At the r2SCAN+rVV10 level, Hf₃ZnN (Cmcm) shows a N(E) within ~0.4 eV of E_F of 0.537 states/eV per atom.
At the PBEsol+D3(BJ) level, a nanosheet of MgZnBrCl₃ shows a VBM depth below vacuum of 7.53 eV.
According to HSE06@PBE, the (010) surface of Si2N2O (Cmc21) (11.0 Å film) has a VBM depth below vacuum of 7.47 eV.
At the DFT (r2SCAN) level, a germanium substitutional on aluminum (next to 8 Al and 4 Cu) in Cu₂Al₃ (I4/mmm) (1 out of 15) shows a N(E) within ~0.4 eV of E_F of 0.308 states/eV per atom.
At the DFT-PBE level, SnGeO4 (Cmmm) shows a formation energy from the elements of -1.55 eV per atom.
According to TPSS, NbMoC₂ (P3̄m1) has a N(E) within ~0.4 eV of E_F of 0.614 states/eV per atom.
At the DFT-PBE level, AlGaN2 (Pmn21) shows a density of 4.625 g/cc, an average nearest-neighbor distance of 1.916 Å, an a-axis lattice constant of 3.172 Å, a b lattice parameter of 5.495 Å, a lattice parameter c of 5.137 Å and an average distance d_avg from Al to the 4 nearest atoms of 1.912 Å.
According to DFT-PBE, a (110)-oriented zincblende mercury(II) selenide surface (20.0 Å thick film) (remark: doubtful: the gap is so narrow that the bands may be crossed or inverted) has a calculated band-gap energy of 0.03 eV. In the lab, bulk HgSe (F-43m) shows a band gap of 0.0 eV (zero-gap material).
At the DFT-PBE level, the (100) surface of D022 NbAl3 (I4/mmm) (5.8 Å film) shows a work function of 4.62 eV.
At the r2SCAN+D3(BJ)-ATM level, a (101)-oriented tetragonal zirconium oxide sulfide surface (P4/nmm) (9.3 Å thick film) shows a γ_surf of 1.64 J/m^2.
According to EAM (force field), CoPt₃Ni₂ (P4/mmm) has a cell volume per atom of 12.7 A^3/atom.
At the HSE06@PBE level, the (10-10) surface of 2H-SiC (P63mc) (13.4 Å film, hydrogen-capped) shows an EA of 1.90 eV.
At the PET-OMat-S (machine-learned potential) level, a (101̄1)-oriented trigonal tellurium surface (12.8 Å thick film) shows a γ_surf of 0.16 J/m^2.
At the DFT-PBE level, the (100) surface of rutile SnO2 (P42/mnm) (11.9 Å film) (remark: doubtful: it includes the strain energy of another functional's geometry) shows a γ_surf of 1.03 J/m^2.
According to DFT (r2SCAN), F substituting for O (site 2 of 3) in BaSrHf2O6 (Imm2) (4.17% F) has an a-axis lattice constant of 5.857 Å, a b lattice parameter of 8.290 Å, a lattice parameter c of 5.858 Å, a ⟨d_NN⟩ (dopant site, 2-fold coordination) of 2.211 Å and a lattice volume change on a per-atom basis of 0.512 %.
At the DFT (LDA) level, ScInN₂ (Pmmn) shows a calculated lowest direct band-gap energy E_dir of 1.955 eV.
According to HSE06@PBE, a sheet of Ga2TeSe (R3m) (2 layers) has a calculated band-gap energy of 1.58 eV. Experimentally, GaTe0.5Se0.5 (alloy, monoclinic, C2/m) has a band gap of 1.8 eV (nanostructure, photoluminescence).
At the BLYP level, rock-salt HfN (Fm-3m) shows a N(E) within ~0.2 eV of E_F of 0.299 states/eV per atom and a mean Fermi speed of 11.13 10⁵ m/s.
According to DFT-PBE, the neutral tungsten vacancy (next to 6 Se) in W₂SSe₃ (P3̄m1) (calculated in a cell of 36 atoms) (remark: doubtful) has a total magnetic moment per cell of 0.249 Bohr magnetons and a largest single-site spin moment (m_max) of 0.046 Bohr magnetons.
At the DFT (r2SCAN) level, palladium diarsenide (PdAs₂) (Pa3̄) shows a N(E) within ~0.4 eV of E_F of 0.173 states/eV per atom.
According to DFT-PBE, the (110) surface of zinc-blende InP (F-43m) (16.6 Å film) has a calculated lowest direct band-gap energy E_dir of 1.043 eV. Experiment gives InP (F-43m) a band gap of 1.3 eV (p-type).
According to DFT (r2SCAN), the (010) surface of MnP-type PdGe (Pnma) (7.0 Å film) has a γ_surf of 1.22 J/m^2.
At the DFT-PBEsol level, TiWC (P3m1) shows a cell volume per atom of 12.3 A^3/atom.
According to DFT (r2SCAN), a (100)-oriented TiNbO₄ surface (I4̄m2) (5.9 Å thick film) has a γ_surf of 0.86 J/m^2.
At the PBE+D3(BJ) level, skippenite (Bi₂Se₂Te) (R3̄m) shows an electron effective mass of 0.12 m0.
At the DFT-PBE level, a neutral Si vacancy in C54 TiSi2 (Fddd) (36-atom cell, Ti-rich) (remark: doubtful: it includes the strain energy of another functional's geometry) shows an energy of formation of 1.61 eV.
According to EAM (force field), a neutral niobium interstitial in columbium (Nb) (I4/mmm) (+1.5% biaxial (001) strain, 32-atom supercell, elemental reference states) has an energy of formation of 4.57 eV.
At the DFT-PBEsol level, the (11-20) surface of CdMnS2 (R3m) (8.2 Å film) (remark: not the ground state) shows a largest single-site spin moment (m_max) of 4.187 Bohr magnetons.
At the DFT (LDA) level, a film with its surfaces parallel to the (0001) planes of silicon(IV) oxide (SiO₂) (thickness ≈ 7 Å, S substituted for the outermost O) shows an EA of 4.65 eV.
According to DFT-PBEsol, Sn₃SiGe₃C (P3m1) has a formation energy from the elements of 0.53 eV per atom.
At the DFT (r2SCAN) level, a (110)-oriented chalcopyrite copper gallium ditelluride surface (8.6 Å thick film) shows a VBM depth below vacuum of 4.95 eV.
At the DFT-PBEsol level, CoAg (R3̄m) shows a cell volume per atom of 13.7 A^3/atom.